First-principles data

HSE06+D3 predicts that spinel zinc thiochromite (remark: D3 may have made this false) has a magnetic moment per atom of 0.86 μB per atom. In experiments on it, the saturation moment per atom is 0.8571 μB (single crystal, in a saturating field, 1.5 K, pulsed-field magnetisation).

HSEsol predicts that Mo2N [I41/amd] has a formation energy from the elements of -0.35 eV atom⁻¹. When it is measured, the formation enthalpy is -81.9 kJ/mol (at 298 K, by combustion calorimetry).

vdW-DF-cx gives monoclinic CaSi2O5 a volume of 10.1 Å3/atom. In experiments on it, the volume is 10.00 Å³/atom (diffraction).

BEEF-vdW predicts that chalcopyrite magnesium silicon phosphide [I-42d] has a volume of 21.2 Å3/atom. Measurements on it find a volume of 20.65 Å³/atom (diffraction).